Calculated properties

Crystal  Symmetry  measured  Functional  Volume [Å3/atom]
orthorhombic NiGe  Pnma  volume 13.40 Å³/atom (diffraction)  LDA  13
half-Heusler ScNiSb  F-43m  -  SevenNet-l3i5 (machine-learned potential)  19
YInSi2O7  C2  -  MACE-MPA-0 (machine-learned potential)  13
NaTl-type LiZn  #227  volume 15.14 Å³/atom (diffraction)  GGA-PBE  15